{"formula": "Cs₄H₄Se₃SO₁₆", "sg": "P1", "xc": "GGA-PBEsol", "calculated band gap [eV]": 3.7}
{"formula": "MnMoO₄ (manganese molybdate)", "sg": "P2/c", "xc": "GGA-PBE", "remark": "not the ground state", "calculated band gap [eV]": 0.0}
{"formula": "InGaSeTe", "sg": "Cm", "case": "2D form, 2L", "xc": "HSE06@PBE", "calculated band gap [eV]": 1.4}
{"formula": "wolframite-type MgWO4", "sg": "P2/c", "xc": "GGA-PBEsol", "calculated band gap [eV]": 3.2, "experiment": "band gap = 4.06 eV (wolframite, direct, optical absorption)"}
{"formula": "Mg₂Sn₃Ge₃O₈", "sg": "Pm", "xc": "GGA-PBE", "calculated band gap [eV]": 0.9}
{"formula": "2H-WSSe", "case": "2D form, 2L", "xc": "HSE06 hybrid DFT", "calculated band gap [eV]": 1.6, "experiment": "WSSe (P3m1): optical gap = 1.89 eV (film, 1 layer, 4 K, reflectance contrast and photoluminescence)"}
{"formula": "CoSn₂ (cobalt distannide)", "case": "(101)-oriented film, ~8 Å thick, outermost Sn replaced by Sc", "xc": "DFT-LDA", "calculated band gap [eV]": 0.0}
{"formula": "1T-tin diselenide", "sg": "P3̄m1", "xc": "DFT-LDA", "calculated band gap [eV]": 0.2, "experiment": "band gap = 1.03 eV (CdI2 type, single crystal, 77 K, indirect, forbidden transitions, phonon energy ignored, optical absorption edge)"}
{"formula": "CaMg₂Bi₂(112̄0)", "sg": "P3̄m1", "case": "7.1 Å thick film", "xc": "HSE06@PBE", "calculated band gap [eV]": 0.9}
{"formula": "ordered Ge₀.₅Si₀.₅O₂(001)", "sg": "P2₁", "case": "21.4 Å thick film", "xc": "HSE06@PBE", "calculated band gap [eV]": 4.7}
{"formula": "Li₄C₂S₅O", "sg": "P1", "xc": "HSE06@PBE", "calculated band gap [eV]": 2.8}
{"formula": "ordered W₀.₅Mo₀.₅Te₂", "sg": "C2/m", "case": "2D form, layer number N = 1", "xc": "HSE06@PBE", "calculated band gap [eV]": 1.6}
{"formula": "ordered Al₀.₇₅In₀.₂₅Sb", "sg": "P4̄3m", "xc": "GW (G0W0@PBEsol)", "calculated band gap [eV]": 1.3}
{"formula": "WMoC", "sg": "P21/c", "xc": "r2SCAN+rVV10", "calculated band gap [eV]": 0.0}
{"formula": "α-cristobalite GeO2", "sg": "P41212", "case": "(100) surface, 7.4 Å film", "xc": "HSE06@PBE", "calculated band gap [eV]": 4.6, "experiment": "bulk GeO2 (rutile, P42/mnm): band gap = 4.68 eV (10 K, optical absorption)"}
{"formula": "ordered Ga₀.₂₅Sc₀.₇₅N", "sg": "Pmm2", "xc": "GGA-PBE", "calculated band gap [eV]": 1.1}
{"formula": "In₂MoO₆(001)", "sg": "P4₂/mnm", "case": "4.8 Å thick film", "xc": "GGA-PBEsol", "calculated band gap [eV]": 0.7}
{"formula": "P2-sodium cobalt oxide", "sg": "P6₃/mmc", "xc": "vdW-DF-cx", "calculated band gap [eV]": 0.7}
{"formula": "H₂Zn₄AsPO₁₀", "sg": "P1", "xc": "HSE06 hybrid DFT", "calculated band gap [eV]": 4.8}
{"formula": "GeSSe", "sg": "Pc", "xc": "PBE0@PBE", "calculated band gap [eV]": 3.0}
{"formula": "SrCaHf₂O₆", "sg": "I4̄2m", "xc": "PBE0@PBE", "calculated band gap [eV]": 6.7}
{"formula": "Cu3Au-type MnZn₃", "xc": "GGA-PBEsol", "remark": "not the ground state", "calculated band gap [eV]": 0.0}
{"formula": "Ba₂HgBi₂", "sg": "Ibam", "xc": "GGA-PBE", "calculated band gap [eV]": 0.0}
{"formula": "luzonite Al₀.₂₅Ga₀.₇₅As", "xc": "HSEsol", "calculated band gap [eV]": 1.3, "experiment": "Al0.25Ga0.75As (alloy, F-43m): band gap = 1.81 eV (film, 300 K, direct, reflectivity)"}
{"formula": "CoIr₂(0001)", "sg": "P3̄m1", "case": "6.4 Å thick film", "xc": "WC", "calculated band gap [eV]": 0.0}
{"formula": "SnGe₃TeSe₃", "sg": "Pm", "xc": "HSE03", "calculated band gap [eV]": 0.9}
{"formula": "CaF2", "sg": "Fm-3m", "case": "(311) surface, 9.7 Å film", "xc": "GGA-PBEsol", "calculated band gap [eV]": 6.0, "experiment": "bulk CaF2 (Fm-3m): band gap = 12.1 eV"}
{"formula": "ordered Cd₀.₅Zn₀.₅S", "case": "(112̄0)-oriented film, ca. 8 Å thick, in the ordered crystal's own setting, outermost S sites occupied by Se", "xc": "HSE06@PBE", "calculated band gap [eV]": 3.1}
{"formula": "LiAuO", "sg": "I4/mmm", "case": "(100) surface, 13.8 Å film", "xc": "GGA-PBE", "calculated band gap [eV]": 0.0}
{"formula": "ZrSi2", "case": "(110) film, about 7 Å thick", "xc": "revPBE", "calculated band gap [eV]": 0.0}
{"formula": "WC-type CrC", "sg": "P-6m2", "case": "(11-20) surface, 4.0 Å film", "xc": "PW91", "remark": "doubtful", "calculated band gap [eV]": 0.0}
{"formula": "BP (boron phosphide)", "case": "(110)-oriented film, ~10 Å thick, outermost P replaced by As", "xc": "HSE06@PBE", "calculated band gap [eV]": 1.3}